| compound | space group | system | functional | remark | result | experiment |
|---|---|---|---|---|---|---|
| Ga3AlO6 | Cm | +0.8% biaxial strain in the (001) plane | PBEsol | - | electron effective mass m* 0.27 m_0 | - |
| Ti$_{2}$NiSi$_{6}$ | I4/mmm | - | LAK | - | density of states N(E) averaged over approximately E$_{F}$ ± 0.2 eV 0.398 states/eV per atom | - |
| ScZn$_{3}$B | Pm$\bar{3}$m | - | PBE | - | density of states N(E) averaged over approximately E$_{F}$ ± 0.2 eV 0.650 states/eV per atom | - |
| WMo3S6Se2 | P-6m2 | - | PBE+D3(BJ) | - | calculated min. direct gap 0.835 eV | - |
| Sb2O3 | Fd-3m | - | LDA | - | average volume per atom 16.1 Å³ per atom | volume = 17.10 Å³/atom (diffraction) |
| ZrTa$_{2}$C$_{3}$ | C2/m | - | r2SCAN | - | average volume per atom 11.7 Å³ per atom | - |
| AuCdIn8 | C222 | - | PBEsol | doubtful | density of states N(E) averaged over approximately E$_{F}$ ± 0.2 eV 0.405 states/eV per atom | - |
| δ-TiH$_{2}$ | - | - | PET-OMat-S (machine-learned potential) | without LO-TO splitting | highest phonon wavenumber at q = 0 (without LO–TO splitting) 1272 cm-1 | - |
| MoV | Cmmm | - | PBE | - | crystallographic density D$_{x}$ 8.347 g cm⁻³; mean nearest-neighbor separation 2.633 angstrom; unit cell dimension a 3.090 angstrom; lattice constant b 4.436 angstrom; length of lattice vector c 4.264 angstrom; ⟨d$_{NN}$⟩ (Mo site, 8-fold coordination) 2.668 angstrom | - |
| Ta$_{3}$VB$_{4}$ | Pm | - | PET-OMat-S (machine-learned potential) | - | average volume per atom 10.9 Å³ per atom | - |
| BaSrRuTiO$_{6}$ | I$\bar{4}$m2 | - | r2SCAN | - | magnetization M 0.20 μB per atom | - |
| cubic CaTiO$_{3}$ | - | at 16 GPa | r2SCAN | - | average volume per atom 10.7 Å³ per atom | CaTiO3 (Pnma) at ambient pressure: volume = 11.17 Å³/atom (diffraction) |
| InSe | Pnnm | in the InS lattice | PBEsol | - | lowest Γ-point phonon frequency excluding acoustic modes (imaginary reported as negative) 30.80 cm-1 | - |
| TiCrN | P3m1 | - | PBEsol | doubtful: the average over energy may be far from the value at the Fermi level itself, and can even change the other way | density of states N(E) averaged over approximately E$_{F}$ ± 0.2 eV 0.455 states/eV per atom | - |
| SiSn | Cm | - | MACE-MPA-0 (machine-learned potential) | - | average volume per atom 27.0 Å³ per atom | - |
| CdSe | P6$_{3}$/mmc | - | LDA (VWN) | doubtful: it includes the strain energy of another functional's geometry | total energy with respect to the NaCl-type structure 34.02 meV/atom | - |